Computed values

| compound | space group | case | method | volume [Å3/atom] | experimental value |
|---|---|---|---|---|---|
| Al2 Ga2 S1 Se5 | P-3m1, No. 164 | - | rev-vdW-DF2 | 21.7 | - |
| Sb2 Si1 Zr6 | P-62m, No. 189 | - | BEEF-vdW | 21.8 | - |
| Ag5 Sb1 Te4 | C2/m, No. 12 | - | GGA-PBEsol | 24.6 | - |
| Cd3 Se3 Te1 Zn1 | R3m, No. 160 | - | HSE | 28.9 | - |
| Se1 Te1 Zr1 | I212121, No. 24 | +0.5% uniaxial strain parallel to [010] | PET-OMat-S (machine-learned potential) | 38.0 | - |
| C6H4BCl3N2Se | C2/m | at 6 GPa | PET-OMAD-S+D3(BJ) (machine-learned potential) | 10.8 | C6H4BCl3N2Se (C2/m) at ambient pressure: volume 14.43 Å³/atom (296 K, diffraction) |
| Ba1 O12 Sr3 Zr4 | P-42m, No. 111 | - | rigid-ion Morse (force field) | 14.3 | - |
| C1 In1 Nb1 Zr1 | P-3m1, No. 164 | - | SevenNet-l3i5 (machine-learned potential) | 17.4 | - |